With PBE, we obtain for a neutral Ag-on-As antisite (next to 3 Ag) in Sr2PtAgAs2 (P-6m2) (24-atom cell) (remark: doubtful: the average over energy may be far from the value at the Fermi level itself, and can even change the other way) a DOS within ~0.4 eV of E_F of 0.284 states/eV per atom.
Calculations on a thin film exposing the (11-20) face of Cd2Sb2Sr (thickness t ≈ 9 Å) with WC yield a calculated minimum vertical band gap of 0.684 eV.
With PET-OMAD-S (machine-learned potential), we obtain for Pt2Al3 (P-3m1) a formation energy of -0.98 eV atom⁻¹. Measurements on it find a formation enthalpy of -475 kJ/mol (quoted from the de Boer and Pretorius compilations).
With PBE, we obtain for O8SiSnTiZr (P-1, no. 2) (remark: doubtful: the cell and its end members may not have kept one structure) an energy relative to the composition-weighted average of TiSn2SiO8 and TiZr2SiO8 in their C2/m forms of 12.06 meV/atom.